DFT-HSE06 run on hexagonal calcium platinum oxide CaPtO3 [P63mc, no. 186] finished: atomic volume = 15 Å³/atom; vs measured: CaPtO3 (Cmcm): volume 11.40 Å³/atom (diffraction)
DFT-PBEsol run on tetragonal zirconium tin sulfide ZrSnS4 [P-4m2, no. 115], -3% [001] uniaxial strain finished: atomic volume = 23 Å³/atom
PET-OMAD-S+D3(BJ) (machine-learned potential) run on triclinic C20H10N2 [P-1, no. 2], P = 6 GPa finished: atomic volume = 8 Å³/atom; vs measured: C20H10N2 (P-1) at ambient pressure: volume 10.24 Å³/atom (100 K, diffraction)
SevenNet-0 (machine-learned potential) run on monoclinic Co1 Cu1 O7 P2 [C2, no. 5], P = 4 GPa finished: atomic volume = 11 Å³/atom; vs measured: Co1 Cu1 O7 P2 (P1) at ambient pressure: volume 10.79 Å³/atom (293 K, diffraction)
SOGGA run on AuCuSnTe3 [P21/m] finished: atomic volume = 25 Å³/atom
SevenNet-l3i5+D3(BJ) (machine-learned potential) run on MgCdGe2As4 [C2], I-4 order finished: atomic volume = 25 Å³/atom
MACE-MPA-0 (machine-learned potential) run on tetragonal MgIrAgIn intermetallic [P42/mmc, no. 131] finished: atomic volume = 17 Å³/atom
DFT-PBEsol run on YRu [Pm-3m] finished: atomic volume = 19 Å³/atom
DFT-PBEsol run on Na2LiWO3F3 [R3] finished: atomic volume = 12 Å³/atom
DFT-r2SCAN run on rhombohedral barium gold antimonide BaAu4Sb2 [R-3m, no. 166] finished: atomic volume = 25 Å³/atom
DFT-r2SCAN run on cubic Sr2Ir intermetallic [Fm-3m, no. 225] finished: atomic volume = 31 Å³/atom
PET-OMat-S (machine-learned potential) run on hexagonal Y3Rh2NiIn3 intermetallic [P-62m, no. 189] finished: atomic volume = 21 Å³/atom
revTPSS run on ZrMoWO8 [Cm] finished: atomic volume = 17 Å³/atom
MACE-MPA-0 (machine-learned potential) run on tetragonal Ti2TaFe intermetallic [P4/mmm, no. 123] finished: atomic volume = 15 Å³/atom
DFT-HSE06 run on Hg3Al2Se6 [R3] finished: atomic volume = 28 Å³/atom
MACE-MPA-0 (machine-learned potential) run on orthorhombic calcium copper oxide CaCu3O4 [Cmmm, no. 65], -0.5% [010] uniaxial strain finished: atomic volume = 12 Å³/atom